DFT (r2SCAN) gives indium oxide (In6O) (space group R-3m, rhombohedral) a lattice parameter a of 8.335 angstrom, a lattice constant c of 21.36 angstrom, a ρ of 5.464 g/cm3 and an average nearest-neighbor distance ⟨d_NN⟩ of 2.375 angstrom.
Experimentally, unstrained NbAlSr2O6 (Fm-3m) has a = 7.779 Å (295 K, X-ray powder diffraction). hybrid DFT (HSE06) gives double perovskite NbAlSr2O6 (+2.25% biaxial strain in the (111) plane) a lattice parameter a of 7.858 angstrom, a ρ of 5.359 g/cm3, an average nearest-neighbor distance ⟨d_NN⟩ of 2.105 angstrom, a min. O–1NN distance of 1.942 angstrom, a longest O bond length in the first coordination shell of 1.987 angstrom and a (111) out-of-plane strain of -1.159 %.
DFT-PBEsol gives chromium tungsten nitride (CrWN2) (space group R3m, rhombohedral) (spins 120° spiral) a lattice parameter a of 2.856 angstrom, a lattice constant c of 15.80 angstrom, a ρ of 11.77 g/cm3 and an average nearest-neighbor distance ⟨d_NN⟩ of 2.099 angstrom.
DFT (r2SCAN) gives Sn2Pb2SSe3 (space group P3m1) (at 4.5 GPa) a lattice parameter a of 4.923 angstrom, a lattice constant c of 11.84 angstrom, a ρ of 6.154 g/cm3, an average nearest-neighbor distance ⟨d_NN⟩ of 2.842 angstrom, a min. Pb–1NN distance of 2.843 angstrom and a longest Pb bond length in the first coordination shell of 3.037 angstrom.
In the lab, SbNS2F6 (C2/m) shows a = 9.74, b = 6.644, c = 5.334 Å (single crystal, 183.2 K, single-crystal X-ray diffraction, on the paper's own axes). HSE06+D3 gives SbNS2F6 (space group C2/m, monoclinic) (at 4 GPa) a lattice parameter a of 9.302 angstrom, a lattice constant c of 5.160 angstrom, a ρ of 3.565 g/cm3, an average nearest-neighbor distance ⟨d_NN⟩ of 1.764 angstrom and a volume change of -17.14 %.
DFT (r2SCAN) gives YPdGa intermetallic (space group P-62m, hexagonal) (-2.4% biaxial strain in the (0001) plane) a lattice parameter a of 7.159 angstrom, a lattice constant c of 3.931 angstrom, a ρ of 7.567 g/cm3, an average nearest-neighbor distance ⟨d_NN⟩ of 2.760 angstrom, a min. Y–1NN distance of 2.922 angstrom and a longest Y bond length in the first coordination shell of 3.233 angstrom.
DFT (r2SCAN) gives indium aluminum phosphide (InAlP2) (space group P-4m2, tetragonal) a lattice parameter a of 4.013 angstrom, a lattice constant c of 5.689 angstrom, a ρ of 3.693 g/cm3 and an average nearest-neighbor distance ⟨d_NN⟩ of 2.425 angstrom.
DFT-PBEsol gives TaCo6Ti5 (space group Cmmm) (at 20 GPa) a lattice parameter a of 3.905 angstrom, a length of lattice vector b of 11.75 angstrom, a lattice constant c of 6.135 angstrom, a ρ of 9.129 g/cm3, an average nearest-neighbor distance ⟨d_NN⟩ of 2.445 angstrom and a min. Ti–1NN distance of 2.404 angstrom.
DFT-PBEsol predicts that Pd3Cu2In2 intermetallic (space group C2/m, monoclinic) has a lattice parameter a of 8.437 angstrom, a length of lattice vector b of 4.128 angstrom, a lattice constant c of 6.207 angstrom, a ρ of 10.57 g/cm3, an average nearest-neighbor distance ⟨d_NN⟩ of 2.596 angstrom and a β (conventional cell) of 100.7 deg.
Experimentally, CsReO4 (orthorhombic H0_4, Pnma) at ambient pressure has a density of 4.99 g/cm³. DFT-PBEsol predicts that α-CsReO4 (space group I41/amd) (at 8 GPa) has a lattice parameter a of 5.397 angstrom, a lattice constant c of 13.98 angstrom, a ρ of 6.251 g/cm3, a min. Cs–1NN distance of 2.822 angstrom, a longest Cs bond length in the first coordination shell of 2.822 angstrom and a volume change of -19.84 %.
DFT (r2SCAN) gives Au4InSb3 (space group Cmmm) a lattice parameter a of 8.078 angstrom, a length of lattice vector b of 11.35 angstrom, a lattice constant c of 4.018 angstrom, a ρ of 11.43 g/cm3, an average nearest-neighbor distance ⟨d_NN⟩ of 2.836 angstrom and a min. Au–1NN distance of 2.828 angstrom.
r2SCAN+rVV10 predicts that PbAgOBr (space group P4/nmm, tetragonal) has a lattice parameter a of 3.914 angstrom, a lattice constant c of 13.80 angstrom, a ρ of 6.457 g/cm3 and an average nearest-neighbor distance ⟨d_NN⟩ of 2.545 angstrom.
DFT (r2SCAN) gives Al3Ni2CoZr2Hf (space group Amm2, orthorhombic) (+2% biaxial strain in the (001) plane) a lattice parameter a of 3.582 angstrom, a length of lattice vector b of 11.99 angstrom, a lattice constant c of 6.691 angstrom, a ρ of 7.144 g/cm3, an average nearest-neighbor distance ⟨d_NN⟩ of 2.561 angstrom and a min. Al–1NN distance of 2.447 angstrom.
DFT (r2SCAN) predicts that MgZn6S6Se (space group R3m) has a lattice parameter a of 3.862 angstrom, a lattice constant c of 66.33 angstrom, a ρ of 4.000 g/cm3, an average nearest-neighbor distance ⟨d_NN⟩ of 2.346 angstrom, a min. S–1NN distance of 2.326 angstrom and a longest S bond length in the first coordination shell of 2.451 angstrom.
hybrid DFT (HSE06) predicts that Ag5CuAs2S8 (space group C2, monoclinic) (at 1.5 GPa) has a lattice parameter a of 8.043 angstrom, a length of lattice vector b of 10.65 angstrom, a lattice constant c of 8.054 angstrom, a ρ of 4.857 g/cm3, an average nearest-neighbor distance ⟨d_NN⟩ of 2.296 angstrom and a min. As–1NN distance of 2.163 angstrom.
hybrid DFT (HSE06) gives strontium magnesium zinc fluoride (SrMgZnF6) (space group P312, trigonal) a lattice parameter a of 5.306 angstrom, a lattice constant c of 5.211 angstrom, a ρ of 3.808 g/cm3, an average nearest-neighbor distance ⟨d_NN⟩ of 2.047 angstrom, a min. Mg–1NN distance of 1.990 angstrom and a longest Mg bond length in the first coordination shell of 1.990 angstrom.
r2SCAN+rVV10 gives ZrHf2S3Te3 (space group P3m1, trigonal) a lattice parameter a of 3.788 angstrom, a lattice constant c of 19.15 angstrom, a ρ of 6.472 g/cm3 and an average nearest-neighbor distance ⟨d_NN⟩ of 2.699 angstrom.
DFT (r2SCAN) predicts that FeCo3Ni4 intermetallic (space group Immm, orthorhombic) (+0.8% biaxial strain in the (100) plane) has a lattice parameter a of 3.448 angstrom, a length of lattice vector b of 3.586 angstrom, a lattice constant c of 14.01 angstrom, a ρ of 8.958 g/cm3, an average nearest-neighbor distance ⟨d_NN⟩ of 2.448 angstrom and a min. Co–1NN distance of 2.441 angstrom.
HSE06+D3 predicts that HfTiS3Se (space group Pm) (+1% biaxial strain in the (100) plane) has a lattice parameter a of 5.998 angstrom, a length of lattice vector b of 3.573 angstrom, a lattice constant c of 6.185 angstrom, a ρ of 5.030 g/cm3, an average nearest-neighbor distance ⟨d_NN⟩ of 2.473 angstrom and a min. S–1NN distance of 2.444 angstrom.
DFT (r2SCAN) predicts that Bi2TeO6 (space group Cmce, orthorhombic) has a lattice parameter a of 5.383 angstrom, a length of lattice vector b of 16.64 angstrom, a lattice constant c of 5.388 angstrom, a ρ of 8.829 g/cm3, an average nearest-neighbor distance ⟨d_NN⟩ of 2.058 angstrom and a min. Te–1NN distance of 1.870 angstrom.
In experiments on MoAs2 (C2/m), a = 9.064, b = 3.295, c = 7.715 Å (on the paper's own axes). DFT (r2SCAN) predicts that molybdenum arsenide (MoAs2) (space group C2/m, monoclinic) (+2.4% biaxial strain in the (001) plane) has a lattice parameter a of 9.289 angstrom, a length of lattice vector b of 3.406 angstrom, a lattice constant c of 7.681 angstrom, a ρ of 7.758 g/cm3, an average nearest-neighbor distance ⟨d_NN⟩ of 2.583 angstrom and a min. As–1NN distance of 2.502 angstrom.
DFT (r2SCAN) gives tantalum niobium carbide (Ta2Nb2C5) (space group Cm, monoclinic) (+2.4% biaxial strain in the (001) plane) a lattice parameter a of 10.22 angstrom, a length of lattice vector b of 4.486 angstrom, a lattice constant c of 7.076 angstrom, a ρ of 8.950 g/cm3, an average nearest-neighbor distance ⟨d_NN⟩ of 2.153 angstrom and a min. C–1NN distance of 2.131 angstrom.
DFT (r2SCAN) predicts that Al2In3P3As2 (space group R3m, rhombohedral) (at 1 GPa) has a lattice parameter a of 4.087 angstrom, a lattice constant c of 50.24 angstrom, a ρ of 4.395 g/cm3, an average nearest-neighbor distance ⟨d_NN⟩ of 2.472 angstrom, a min. P–1NN distance of 2.347 angstrom and a longest P bond length in the first coordination shell of 2.558 angstrom.
Experimentally, C16H10HgN4O2 (P-1) has a = 4.555, b = 7.537, c = 10.635 Å (single crystal, 85 K, single-crystal X-ray diffraction, on the paper's own axes). HSE06+D3 gives C16H10HgN4O2 (space group P-1) a lattice parameter a of 4.638 angstrom, a length of lattice vector b of 7.415 angstrom, a lattice constant c of 10.73 angstrom, a ρ of 2.344 g/cm3 and an average nearest-neighbor distance ⟨d_NN⟩ of 1.196 angstrom.
DFT (r2SCAN) gives Ga2Sc3N5 (space group C2/m) (+2% biaxial strain in the (010) plane) a lattice parameter a of 9.931 angstrom, a length of lattice vector b of 4.397 angstrom, a lattice constant c of 6.973 angstrom, a ρ of 5.191 g/cm3, an average nearest-neighbor distance ⟨d_NN⟩ of 2.156 angstrom and a min. Sc–1NN distance of 2.199 angstrom.
DFT (r2SCAN) gives Ca4Mg2As2BiSb (space group Cm, monoclinic) (+0.5% uniaxial strain along [001]) a lattice parameter a of 16.59 angstrom, a length of lattice vector b of 4.424 angstrom, a lattice constant c of 7.764 angstrom, a ρ of 4.020 g/cm3, an average nearest-neighbor distance ⟨d_NN⟩ of 2.831 angstrom and a min. Bi–1NN distance of 2.952 angstrom.
DFT (r2SCAN) predicts that In2Sn7 intermetallic (space group P-31m, trigonal) (-0.5% biaxial strain in the (0001) plane) has a lattice parameter a of 5.762 angstrom, a lattice constant c of 8.476 angstrom, a ρ of 7.227 g/cm3, an average nearest-neighbor distance ⟨d_NN⟩ of 3.318 angstrom, a min. In–1NN distance of 3.327 angstrom and a longest In bond length in the first coordination shell of 3.452 angstrom.
DFT (r2SCAN) predicts that Zr7In intermetallic (space group Cmmm, orthorhombic) (at 3 GPa) has a lattice parameter a of 6.457 angstrom, a length of lattice vector b of 12.93 angstrom, a lattice constant c of 4.264 angstrom, a ρ of 7.029 g/cm3, an average nearest-neighbor distance ⟨d_NN⟩ of 3.103 angstrom and an average distance from the Zr site to its first coordination shell of 3.301 angstrom.
DFT (r2SCAN) gives In3B2PAs4 (space group Imm2) a lattice parameter a of 3.809 angstrom, a length of lattice vector b of 3.841 angstrom, a lattice constant c of 29.22 angstrom, a ρ of 5.413 g/cm3 and an average nearest-neighbor distance ⟨d_NN⟩ of 2.337 angstrom.
DFT-PBEsol predicts that Co21NiPt2 (space group Immm) (at 6 GPa) has a lattice parameter a of 4.941 angstrom, a length of lattice vector b of 6.969 angstrom, a lattice constant c of 14.82 angstrom, a ρ of 10.97 g/cm3, an average nearest-neighbor distance ⟨d_NN⟩ of 2.438 angstrom and a min. Ni–1NN distance of 2.413 angstrom.
DFT (r2SCAN) gives SnGeSi7C3 (space group Cm, monoclinic) (-1.5% biaxial strain in the (001) plane) a lattice parameter a of 13.29 angstrom, a length of lattice vector b of 3.388 angstrom, a lattice constant c of 8.475 angstrom, a ρ of 3.808 g/cm3, an average nearest-neighbor distance ⟨d_NN⟩ of 2.037 angstrom and a min. C–1NN distance of 1.862 angstrom.
r2SCAN+D3(BJ) gives MoSeTe (space group Pm, monoclinic) (-1% biaxial strain in the (001) plane) a lattice parameter a of 6.014 angstrom, a length of lattice vector b of 3.357 angstrom, a lattice constant c of 13.73 angstrom, a ρ of 7.248 g/cm3, an average nearest-neighbor distance ⟨d_NN⟩ of 2.619 angstrom and a min. Mo–1NN distance of 2.516 angstrom.